DFT results

* tetragonal Li1 Zr5 [P4/mmm]: hybrid DFT (HSE06) compression modulus 58 GPa
* monoclinic Cl2 F1 Pb1 Tl1 [P2_1/m]: rVV10 compression modulus 23 GPa
* tetragonal O4 Ru1 Ta1 [I4_1md]: SevenNet-l3i5 (machine-learned potential) compression modulus 239 GPa
* rhombohedral ordered Sn0.8Ge0.2S [R-3m]: DFT (r2SCAN) compression modulus 60 GPa
* rhombohedral La1 Pd2 Sn1 [R-3m]: DFT-PBEsol compression modulus 84 GPa
* hexagonal Cu2 In2 Y1 Zr1 [P-6m2]: PET-MAD-S 1.6 (machine-learned potential) compression modulus 87 GPa
* hexagonal CdTe (cadmium telluride) [P6_3/mmc]: DFT-PBEsol compression modulus 56 GPa [measured: CdTe (F-43m): bulk modulus = 43.7 GPa]
* trigonal F6 Mn2 Sr1 [P-31m]: DFT-PBEsol compression modulus 66 GPa
* cubic Cu1 Pd7 [Fm-3m]: vdW-DF3-opt1 compression modulus 195 GPa
* trigonal Nb2 S8 Ta1 W1 [P3m1]: rVV10 compression modulus 55 GPa
* tetragonal S1 Sc1 Zr1 [P4/nmm]: SevenNet-0 (machine-learned potential) compression modulus 95 GPa
* rhombohedral ordered Ga0.5In0.5S [R3m]: DFT (r2SCAN) compression modulus 23 GPa
* hexagonal Ag1 Ba1 Sb1 [P-6m2]: DFT (r2SCAN) compression modulus 44 GPa
* monoclinic Bi1 La1 Rb2 S4 [P2/m]: CAM-B3LYP compression modulus 41 GPa
* Ga4Al3As7 [R3m]: PET-OMAD-S (machine-learned potential) compression modulus 65 GPa
* tetragonal Au1 In3 Zr4 [P4/mmm]: SevenNet-l3i5 (machine-learned potential) compression modulus 96 GPa
* wurtzite gallium nitride: DFT (r2SCAN) compression modulus 194 GPa [measured: bulk modulus = 188 GPa (hexagonal)]
* half-Heusler ZrIrSb: PET-OMat-S+D3(BJ) (machine-learned potential) compression modulus 158 GPa
* hexagonal Ni1 Sc1 Si1 [P-62m]: PET-OMat-S (machine-learned potential) compression modulus 133 GPa
* CsTlPb2Cl6 [R3]: DFT-PBEsol compression modulus 21 GPa
* trigonal Cs2 Mg2 O7 Si2 [P-31m]: DFT-PBEsol compression modulus 111 GPa
* tetragonal Al3 Ni1 Pt1 Ru1 [P4mm]: DFT-PBEsol compression modulus 197 GPa
* Zn3CuO4 [Pm-3m]: rVV10 compression modulus 167 GPa
* hexagonal Mg3 Pd2 Sc3 Si1 [P-62m]: hybrid DFT (HSE06) compression modulus 82 GPa